Cu5V (space group Cmmm); MACE-MPA-0 (machine-learned potential); volume per atom: 12.5 Å^3/atom
YZnSn (space group P63/mmc); PET-OMAD-S (machine-learned potential); volume per atom: 22.2 Å^3/atom
Al3CuCo3W (space group P4mm); PBEsol; volume per atom: 12.5 Å^3/atom
MoTa2Ti (space group F-43m); rMS-RPBEl; volume per atom: 16.9 Å^3/atom
HgKRbTe (space group F-43m); optB88-vdW; volume per atom: 36.7 Å^3/atom
GaIn2Te2S (space group P4mm), external pressure of 3 GPa; LDA; volume per atom: 24.8 Å^3/atom
CTe2 (space group P4_12_12), external pressure of 2 GPa; r2SCAN+rVV10; volume per atom: 23.0 Å^3/atom
PbSe (space group Cmcm); r2SCAN+rVV10; volume per atom: 28.5 Å^3/atom [lab value: PbSe (Fm-3m): volume 28.71 Å³/atom (diffraction)]
NpBr3 (space group P63/m); PBEsol; volume per atom: 28.6 Å^3/atom [lab value: volume 29.73 Å³/atom (diffraction)]
ordered WS1.5Se0.5 (space group Cm), (100) in-plane biaxial strain of +2.4%; SevenNet-0+D3(BJ) (machine-learned potential); volume per atom: 18.7 Å^3/atom
Mo4Ta3 (space group I4/mmm); PBEsol; volume per atom: 16.2 Å^3/atom
La3MnSb5 (space group P63/mcm); PBEsol; volume per atom: 26.3 Å^3/atom